Computed values

Compound	Symmetry	Case	Theory	Remark	Result	lab value
Zn4SSe2Te	Cmmm	-	DFT-PBEsol	-	Debye temperature from elastic constants 284.6 K	-
MgB2GeN4	I-42m	+2.4% uniaxial strain along [100], other dimensions held	DFT-PBEsol	-	theoretical Eg (direct) 2.992 eV	-
V2Pb	I4/mmm	on the lattice of Ta2Pb	hybrid DFT (HSE06)	-	N(E) within ~0.2 eV of EF 0.560 states/eV per atom; average electron speed at the Fermi level 3.757 10⁵ m/s	-
AgI	P-3m1	-	HSE06+D3	without LO-TO splitting	highest optical phonon frequency at Γ 112 cm-1	AgI (P63mc): highest zone-centre phonon 112 cm⁻¹ (nanostructure, Raman scattering)
TiAu5 intermetallic	Cmmm	pressurized to 15 GPa	PBEsol+DMFT	-	theoretical band gap Eg 0.00 eV	-
SrY2Te4 (strontium yttrium telluride)	P2/m	-	hybrid DFT (HSE06)	-	cell volume per atom 37.0 A^3/atom	-
MgPd5	Cmmm	at 1.5 GPa	DFT (r2SCAN)	without LO-TO splitting	highest optical phonon frequency at Γ 264 cm-1	-
ScRhPdCu intermetallic	Pmmm	-	rev-vdW-DF2	-	N(E) within ~0.2 eV of EF 0.582 states/eV per atom; average electron speed at the Fermi level 3.979 10⁵ m/s	-
Ba2Rh4Ge2AsP	Amm2	-	r²SCAN+SOC	-	cell volume per atom 21.3 A^3/atom	-
Al3PSb2	I-4m2	(001) in-plane biaxial strain of -4.5%	DFT-PBEsol	-	cell volume per atom 24.7 A^3/atom	-
Nb2RuAl3 intermetallic	R-3m	-	hybrid DFT (HSE06)	-	E_form -0.55 eV atom⁻¹	-
Cd2SiO4	I-42d	-	hybrid DFT (HSE06)	-	theoretical band gap Eg 3.29 eV	-
Ir4Ni intermetallic	R-3m	(0001) in-plane biaxial strain of -2%	r²SCAN+rVV10	-	N(E) within ~0.2 eV of EF 1.072 states/eV per atom; strain energy 28.55 meV atom⁻¹; average in-plane normal stress (+ tensile, − compressive) -17.77 GPa	-
Rb2MgSiO4	I-42m	-	DFT-PBEsol	-	me* 0.40 m0	-
RbInO2 (rubidium indium oxide)	R-3m	-	DFT (r2SCAN)	without LO-TO splitting	highest optical phonon frequency at Γ 481 cm-1	-
SrRh3Ga2	P6/mmm	-	rev-vdW-DF2	-	E_form -0.57 eV atom⁻¹	-
NaAlAsH	P63mc	-	hybrid DFT (HSE06)	-	theoretical band gap Eg 2.77 eV	-
MgThIBr5	Cm	-	r²SCAN+rVV10	doubtful	me* 4.42 m0	-
MgZn5O6 (magnesium zinc oxide)	P-3m1	-0.5% strain applied along the [0001] axis	B3LYP	-	theoretical Eg (direct) 3.554 eV	-
Ag5Zn intermetallic	P-6m2	-	DFT (r2SCAN)	-	phonon contribution to the basal-plane electrical resistivity at 300 K 3.772 μΩ cm; c-axis resistivity due to electron-phonon scattering at 300 K 3.496 μΩ cm; electron-phonon coupling constant λ 0.264; 300 K electron mean free path 27.85 nm	-
MgHg2Zn3S6 (magnesium mercury zinc sulfide)	P3m1	pressurized to 0.5 GPa	DD-RSH-CAM	-	theoretical band gap Eg 2.36 eV	-
MgRhF6 (magnesium rhodium fluoride)	R-3	-	DFT (r2SCAN)	-	total magnetic moment per atom 0.12 Bohr magnetons per atom	-
Ba4N2FI	R-3m	-	DFT (r2SCAN)	-	harmonic mean of the directional hole effective masses 2.468 m0	-
CuAgB2S2Se2	C2	-	DFT (LDA)	-	cell volume per atom 15.8 A^3/atom	-